With PET-OMat-S (machine-learned potential), we obtain for rhombohedral Li4TaCo3O8 [#166] a volume of 9.5 Å³/atom. With DFT (PBEsol), we obtain for BaAg2ZrTe4 [Cmm2] (at 4 GPa) a hole mass (harmonic mean over directions) of 0.449 m_e. Calculations on trigonal ScAlN2 [#156] with DFT-LDA (remark: doubtful) yield a mean electron effective mass of 1.26 m_e. Calculations on a 2D sheet of SbVSe4 with DFT-LDA (remark: doubtful) yield a work function of 5.35 eV. Calculations on β-quartz GeO2 [#180] (at a pressure of 6 GPa) with DFT (PBE) (remark: doubtful) yield a lattice constant c of 5.957 Å, a mean distance to the nearest neighbour of 1.732 Å and a mean distance from the Ge site to its 4 nearest neighbours of 1.732 Å. Calculations on W3Tc [Pm-3n] with MACE-MPA-0 (machine-learned potential) yield a volume of 15.4 Å³/atom. Calculations on tetragonal NdFe4B4 [#86] with DFT (PBE) yield a lattice constant a of 7.053 Å and a lattice constant c of 3.803 Å. In the lab, unstrained NiCu2Zn (P4/mmm) shows a volume of 12.01 Å³/atom (diffraction). With PET-MAD-S 1.6 (machine-learned potential), we obtain for NiCu2Zn [P4/mmm] (+1% biaxial strain in the (001) plane) a volume of 11.6 Å³/atom.